| Crystal | Symmetry | System | Functional | Remark | Result | lab value |
|---|---|---|---|---|---|---|
| Sc2In2AlN5 | R3m | - | DFT-HSE06 | doubtful: it includes the strain energy of another functional's geometry | energy of formation -0.9 eV per atom | - |
| 2H-VTe2 | P63/mmc | - | MS0 | - | net moment 0.3 μB per atom | - |
| La2HfZrO7 | Cm | - | DFT-r2SCAN | - | lowest optical phonon at the zone centre (negative if imaginary) 80.43 cm⁻¹; mean electronic relative permittivity 3.547; long-wavelength refractive index (mean over directions) 1.883 | - |
| TiCo4Al3 | I4/mmm | - | AM05 | - | net moment 0.1 μB per atom | - |
| NbRuIrCo | Pmmm | - | SevenNet-l3i5 (machine-learned potential) | - | energy of formation -0.3 eV per atom | - |
| SrMgPdGe2 | I-4m2 | applied [100]–[001] shear of +4.5% | WC | - | density of states within about 0.2 eV of the Fermi level 0.339 states/eV per atom | - |
| BaGaGeF | P4/nmm | - | DFT-HSE06 | - | energy of formation -1.8 eV per atom | - |
| MgAg2SbS4 | I-42m | - | PET-OMat-S (machine-learned potential) | - | volume 25 Å³ per atom | - |
| TiNiCuAl | F-43m | - | DFT (LDA) | - | volume 12 Å³ per atom | - |
| IrRhCuGa | F-43m | - | DFT-PBEsol | - | bulk modulus 240 GPa | - |
| InGaZnO4 (IGZO) | R3m | pressure: 5 GPa | DD-r2SCANH | - | calculated smallest direct gap 4.193 eV | InGaZnO4 (R-3m) at ambient pressure: band gap = 3.27 eV (powder, optical gap) |
| Ba2CdCu | R3m | - | DFT-PBEsol | without LO-TO splitting | top optical phonon 144 cm⁻¹ | - |
| Ga4AsBi3 | R3m | - | SevenNet-l3i5 (machine-learned potential) | without LO-TO splitting | top optical phonon 206 cm⁻¹ | - |
| orthorhombic copper germanate | - | [010] axis strained uniaxially by -0.5% | PBEsol+D3(BJ) | not the ground state | net moment 0.2 μB per atom | - |
| Li2BeSiTe4 | I-4 | - | r2SCAN+D3(BJ)-ATM | - | mean electron mass 0.59 electron masses | - |
| Ba4BiAsO8 | Cmmm | [100] axis strained uniaxially by -0.75% | DFT-PBEsol | - | calculated band gap 1.5 eV | - |
| Ca2Sn2GeP | P4mm | - | LAK | doubtful: it includes the strain energy of another functional's geometry | energy of formation -0.5 eV per atom | - |
| RbLiS | F-43m | - | DFT-r2SCAN | - | lowest optical phonon at the zone centre (negative if imaginary) 103.7 cm⁻¹ | - |
| Cu7Si | Fm-3m | -1% uniaxial strain along [110] | DFT-PBEsol | - | lowest optical phonon at the zone centre (negative if imaginary) 85.34 cm⁻¹ | - |
| W3VCN | Imm2 | +3% biaxial strain in (010), no Poisson relaxation | r2SCAN+rVV10 | - | density of states within about 0.2 eV of the Fermi level 0.410 states/eV per atom | - |
| SrCuAsF | P4/nmm | applied [100]–[001] shear of +1.12% | PBEsol+D3(BJ) | - | density of states within about 0.2 eV of the Fermi level 0.379 states/eV per atom | - |
| Bi2Sb2SSeTe4 | Cm | +2% strain along [001], no Poisson relaxation | rVV10 | without LO-TO splitting | top optical phonon 192 cm⁻¹ | - |
| KZn2BO3Cl2 | R32 | biaxial ε∥ = +0.75%, (0001) plane | DFT-HSE06 | - | lowest optical phonon at the zone centre (negative if imaginary) 47.36 cm⁻¹ | - |
| Bi2SO6 | C2/c | - | DFT-PBEsol | - | transverse speed of sound in a polycrystal 2.281 km/s; elastic Debye temperature 324.4 K | - |